Calculated properties

Within optB88-vdW, Ta substituting for Nb in Zr3NbCu2 in P4/mmm (1 in 4) (remark: doubtful: the result may owe much to the strain of another method's geometry) is found to have a density of states within about 0.4 eV of the Fermi level of 1.133 states/eV per atom.

orthorhombic S8 Ta1 W3 in Imm2 was studied in r2SCAN+D3(BJ)-ATM, where its density of states within about 0.4 eV of the Fermi level equals 0.222 states/eV per atom.

the tetragonal Hf1 N3 Y2 (110) surface in I4/mmm (9.5 Å film) was studied in MS1 (remark: doubtful), where its work function equals 1.56 eV.

Within mTASK, the (11-20) facet of trigonal AgAlSe2 (silver aluminum selenide) in P3m1 (7.4 Å film) (remark: doubtful: the cells may differ in a second way, such as a distortion that only some of them made, so their differences needn't come from the stated change) is found to have a calculated band gap of 3.68 eV. Measurements on bulk AgAlSe2 (I-42d) find a band gap of 2.7 eV (powder, diffuse reflectance).

Within HSE06, the point defect Sn_Zn[0] in orthorhombic Nb1 Sn1 Ti1 Zn1 in Pmmm (32-atom cell, from the pure elements) (remark: doubtful: it includes the strain energy of another functional's geometry) is found to have a formation energy of 0.64 eV.

Within vdW-DF-cx, a freestanding sheet of hexagonal TiTe2 (titanium ditelluride) in P6_3mc (3 layers) is found to have a work function of 5.05 eV. Experiment gives TiTe2 (1T-CdI2 type, P-3m1) a work function of 5.5 eV ((001) face, very-low-energy electron diffraction).

Within LDA, ScTaRuIr in F-43m is found to have a density of states within about 0.4 eV of the Fermi level of 0.847 states/eV per atom.

The point defect v_Hf[0] (site 1 of 2) in rhombohedral As1 Hf1 in R3m (28-atom cell, Hf-rich) was studied in HSE06 (remark: doubtful: it includes the strain energy of another functional's geometry), where its formation energy equals 2.64 eV.

Within r2SCAN, the point defect Ba_i[0] in tetragonal Ba1 Bi2 Zn2 in I4/mmm (25-atom cell) is found to have a largest shift of a host atom of 2.394 Å.

Within N12-SX, the orthorhombic Al1 As1 In1 Sb1 (110) surface in Pmn2_1 (7.5 Å film) is found to have a calculated smallest direct gap of 1.859 eV.

A neutral Mg-on-Si antisite (site 1 of 2) in Mg2Si in P-62m (54-atom cell, Mg-rich) was studied in HSE06 (remark: doubtful: it includes the strain energy of another functional's geometry), where its formation energy equals 2.01 eV.

Within r2SCAN+rVV10, Sn2TiTe6 in P-31m is found to have a calculated band gap of 0.00 eV.

Within PBEsol, tetragonal Cr1 N2 W2 Zr1 in P4mm (remark: doubtful) is found to have a density of states within about 0.4 eV of the Fermi level of 0.352 states/eV per atom.

Within PBEsol, the (100) surface of SrSiAs2O8 in C2/m (3.9 Å film) is found to have an electron affinity of 5.62 eV.

Re substituting for Fe in L12 Ni3Fe in Pm-3m (1 in 8) was studied in r2SCAN+rVV10, where its density of states within about 0.4 eV of the Fermi level equals 0.668 states/eV per atom, its spin polarisation near the Fermi level equals -45.23 %, its net spin moment of the cell equals 38.77 μB and its largest spin moment on one atom equals 3.273 μB.

monoclinic Na2 O3 Pt1 in C2/m was studied in HSE06, where its density equals 7.131 g/cm³, its mean distance to the nearest neighbour equals 2.124 Å, its lattice constant a equals 5.419 Å, its lattice constant b equals 9.384 Å, its lattice constant c equals 5.603 Å and its β of the conventional cell equals 109.1 °.

Within r2SCAN+rVV10, the point defect Al_B in tetragonal B1 Pt2 Rh4 Sc2 in I4/mmm (1 in 4) is found to have a density of states within about 0.4 eV of the Fermi level of 0.647 states/eV per atom.

Within r2SCAN+D3(BJ), a freestanding sheet of monoclinic Se2 Te1 in C2 (2 layers) is found to have a mean electron effective mass of 0.50 m_e.

The (10-10) surface of Be2Re in P63/mmc (7.5 Å film) was studied in HSE06, where its calculated band gap equals 0.00 eV.

The point defect Nb_Ti in tetragonal Al4 Ni2 Ti1 Zn1 in I4/mmm (1 in 4) was studied in r2SCAN, where its substitution energy equals -0.14 eV.

Within HSE12s+SOC, RbNaHg2Br6 in R-3 is found to have a calculated band gap of 3.28 eV.

monoclinic Al4 Ga1 In1 Se6 in Cm was studied in HSE06+D3, where its volume equals 26.4 Å³/atom.

Within r2SCAN, Se substituting for Cl (3-fold site) in K4W2OCl10 in Fmmm (1 in 20) is found to have a lattice constant a of 10.26 Å, a lattice constant b of 9.808 Å, a lattice constant c of 17.78 Å, a mean distance from the doped site to its nearest neighbour of 2.286 Å and a change in volume per atom of 1.130 %.

Within optPBE-vdW, the rhombohedral Au1 Cu2 La1 (11-20) surface in R3m (6.4 Å film) (remark: doubtful: it includes the strain energy of another functional's geometry) is found to have a surface energy of 1.05 J/m2.